MACE-MPA-0 (machine-learned potential) run on BiY₂O₂ (space group I4/mmm, No. 139) finished: volume per atom = 21 Å3/atom
LDA run on α-tin monoselenide (space group Pnma, No. 62), nanosheet, 3-layer stack finished: ionization energy = 4.6 eV; vs observed: SnSe (orthorhombic (GeS-type, Pnma)): ionisation energy = 4.92 eV ((100) face, XPS secondary cut-off)
r2SCAN run on cubic silver(I) oxide, (111) face, film thickness 11.1 Å finished: surface energy = 0.7 J/m2
PBEsol run on Ba2ZrPbO6 (space group I4/m) finished: formation energy per atom = -2.6 eV/atom
PET-OMat-S+D3(BJ) (machine-learned potential) run on Ga₂TeSe (space group Cm, No. 8), nanosheet, 1L finished: energy of cleavage = 0.3 J/m2
r2SCAN run on CdZnLi₂P₂ (space group P4̄m2, No. 115), Sn_P center, 25% Sn substitution finished: calculated largest energy gap near the Fermi level = 0.644 eV, calculated E_gap (HOMO-LUMO) = 0.000 eV
PBEsol run on AlGaP₂ (space group R3m, No. 160), (112̄0) face, film thickness 5.8 Å finished: ionization energy = 5.6 eV
r2SCAN run on vacancy-ordered double perovskite cesium tin(IV) bromide, (111) face, film thickness 6.2 Å finished: ionization energy = 6.6 eV
PBEsol run on NbIr₂BiS₈, neutral V_S center (site 5 of 8) in a sheet, simulation box of 36 atoms (remark: doubtful) finished: E_vac − E_CBM = 5.6 eV
PBE run on lutetium pyrosilicate (space group C2/m, No. 12) finished: calculated band gap E_g = 4.9 eV; vs observed: optical gap = 7.15 eV (10 K, exciton peak in synchrotron VUV luminescence excitation)
PBE run on BST50 (space group Fm3̄m, No. 225) finished: theoretical density = 5.502 g/cm^3, avg. NN distance r_NN = 2.153 Å, unit-cell parameter a = 7.953 Å, average bond length from Sr to its 12 closest atoms = 2.812 Å, average bond length from Ba to its 12 closest atoms = 2.812 Å
PBEsol run on gamma-titanium aluminide, (110) face, film thickness 10.0 Å finished: surface energy = 1.8 J/m2
rSCAN run on AlGaInAs₃ (space group P3m1, No. 156), (112̄0) face, film thickness 8.2 Å finished: E_vac − E_CBM = 4.0 eV
PBE run on Cd₃STe₂ (space group I4̄m2, No. 119), (100) face, film thickness 4.5 Å finished: surface energy = 0.2 J/m2
PBE run on MoTiC (space group P3m1, No. 156) finished: unit-cell parameter a = 3.015 Å, c = 4.822 Å, theoretical density = 6.817 g/cm^3, avg. NN distance r_NN = 2.119 Å, minimum distance between any two atoms = 2.115 Å
PBEsol run on B₆AlInP₄As₄ (space group P1, No. 1) finished: average bond length from In to its 4 closest atoms = 2.459 Å